Calculated properties

bismuth copper selenium oxide [P4/nmm, No. 129] by HSE06 hybrid DFT => theoretical least direct gap 1.23 eV, theoretical band gap with spin-orbit coupling 0.72 eV [expt.: band gap = 0.8 eV (tetragonal ZrCuSiAs type, powder, 300 K, UV-Vis diffuse reflectance)]
MgCdSi<sub>2</sub>P<sub>4</sub> [I-4, No. 82], temperature: 600, carriers: electrons, doping: 19 by r2SCAN meta-GGA => ratio of the best axis's peak power factor with electrons at 600 K by AMSET to the worst axis's at that doping 1.7, peak figure of merit with electrons at 600 K for an assumed lattice 0.48, electrons' deformation potential 2.6 eV, electronic permittivity, as AMSET was given it 8.6, static permittivity, as AMSET was given it 11.0, polar phonon's effective energy 46 meV
RbGdW<sub>2</sub>O<sub>8</sub> [C2/c, No. 15] by r2SCAN+U => shear modulus 46 GPa, Young's modulus 121 GPa
SrSn<sub>3</sub> [R-3m, No. 166] by r2SCAN meta-GGA => shear modulus 14 GPa, Young's modulus 36 GPa
bismuth indate [Pna2<sub>1</sub>, No. 33] by r2SCAN, on the structure from r2SCANh, of the electrons alone, at long wavelengths => refractive index in r2SCAN 2.317, birefringence in r2SCAN 0.096
NaTaN<sub>2</sub> [R-3m, No. 166] by r2SCAN+rVV10 => formation energy -1.16 eV/atom
CoTi<sub>3</sub>S<sub>6</sub> [R-3, No. 148], (11-26) surface by r2SCAN meta-GGA => surface energy 0.51 J/m2
Ni<sub>2</sub>Bi<sub>3</sub> [R-3c, No. 167] by r2SCAN+rVV10, for the best-conducting or the mean polarisation => energy of the lowest plasmon for the best-conducting or the mean polarisation 15.85 eV
calcium-ferrite-type CaGa<sub>2</sub>O<sub>4</sub> [Pnma, No. 62] by r2SCAN meta-GGA => shear modulus 103 GPa, Young's modulus 261 GPa
Mg<sub>2</sub>Zn<sub>3</sub>SeS<sub>4</sub> [I-4m2, No. 119] by TASK => theoretical band gap 4.16 eV
NaAs [P2<sub>1</sub>2<sub>1</sub>2<sub>1</sub>, No. 19] by r2SCAN+rVV10 => theoretical band gap 0.87 eV
LaOS [Cmce, No. 64], (100) surface by r2SCAN meta-GGA => ionization potential 5.55 eV